Computed values

Compound, Symmetry, System, Theory, Remark, Result, expt.
AlGa2P3, I-4m2, "(001) biaxial strain, ε = -1.6%", HSE06@PBE, -, theoretical E_gap 2.18 eV, -
Sr2TeO5, C2/c, -, SevenNet-0 (machine-learned potential), -, average volume per atom 14.8 A^3/atom, -
sapphire (alumina), -, -, LAK, -, theoretical E_gap 7.10 eV, band gap 8.8 eV
Zr4S5Se3, -, 2D slab, HSE06@PBE, -, theoretical lowest direct bandgap 1.636 eV, -
Mo2WNbGe8, Pmmm, -, PET-OMAD-S (machine-learned potential), -, average volume per atom 15.1 A^3/atom, -
NbHf3O8, Amm2, "(001) biaxial strain, ε = +1.5%", CHGNet 0.3.0 (machine-learned potential), -, E_strained − E_unstrained 6.599 meV/atom; average of the two in-plane principal stresses (tension taken as positive) 6.257 GPa, -
CdHgSeTe, R3m, +1% uniaxial strain along [0001], DFT-LDA, -, average volume per atom 30.9 A^3/atom, -
Zr2S3Se, -, "sheet, on the lattice of Sn2S3Se", HSE06@PBE, -, theoretical lowest direct bandgap 1.831 eV, -
zirconium titanate, Cmmm, "(100) biaxial strain, ε = -2.4%", rigid-ion Morse (force field), -, E_strained − E_unstrained 21.48 meV/atom; average of the two in-plane principal stresses (tension taken as positive) -12.89 GPa, -
IrPbPAs, P3m1, "(0001) biaxial strain, ε = -2%", PET-OMat-S (machine-learned potential), -, average volume per atom 24.4 A^3/atom, -
2H-copper aluminum oxide, -, -, PBE0, -, theoretical lowest direct bandgap 4.782 eV, -
ZnCdTe2, P-4m2, -, HSE06@PBE, -, theoretical E_gap 1.69 eV, -
18R-ZnS, R3m, -, WC, -, theoretical lowest direct bandgap 2.348 eV, "ZnS (zinc-blende, F-43m): band gap 3.67 eV (298 K, direct, optical absorption)"
Zn3Cd3STe5, Cm, "(001)-plane biaxial strain: -1.5%, cell clamped out of plane", GGA-PBEsol, doubtful, E_strained − E_unstrained 5.183 meV/atom, -
Zn2CdSnO4, P1, -, GGA-PBE, -, ρ_calc 5.953 g cm⁻³; ⟨d_NN⟩ 2.056 angstrom; unit-cell edge length a 3.457 angstrom; lattice parameter b 6.210 angstrom; unit-cell parameter c 6.450 angstrom; average Sn-site bond length (4 nearest neighbors) 2.295 angstrom, -
Ta2LiRbO6, R32, keeping the KLiTa2O6 lattice, GGA-PBE, -, electron effective mass m* 0.48 m_0, -